Formula  Symmetry  System  Functional  Result  expt.
rhombohedral CsRbBr2Cl4  R-3m, rhombohedral  -  HSE  lattice parameter a 6.295 angstrom; c 23.63 angstrom; D_calc 3.194 g/cm3; average nearest-neighbor distance 2.665 angstrom  -
trigonal Zr2Ni4GaSb  P-3m1, trigonal  -  r²SCAN  lattice parameter a 4.134 angstrom; c 8.176 angstrom; D_calc 8.355 g/cm3; average nearest-neighbor distance 2.530 angstrom; distance from antimony to the closest atom in its first coordination shell 2.521 angstrom; first-shell Sb bond distance (max.) 2.521 angstrom  -
tetragonal Sr2Cu2ZnO2Se2  I4/mmm, tetragonal  -  GGA-PBEsol  lattice parameter a 4.038 angstrom; c 18.11 angstrom; D_calc 6.271 g/cm3; average nearest-neighbor distance 2.353 angstrom  a = 4.056, c = 18.273 Å (tetragonal Sr2Mn3Sb2O2 type, 100 K, single crystal X-ray diffraction)
triclinic C11H7AuIN  P-1, triclinic  at 4 GPa  r2SCAN+D3(BJ)  lattice parameter a 4.270 angstrom; unit-cell parameter b 9.240 angstrom; c 11.66 angstrom; D_calc 3.589 g/cm3; average nearest-neighbor distance 1.242 angstrom; distance from hydrogen to the closest atom in its first coordination shell 1.076 angstrom  C11H7AuIN (P-1): a = 4.74, b = 9.804, c = 12.383 Å (single crystal, 296 K, single-crystal X-ray diffraction, on the paper's own axes)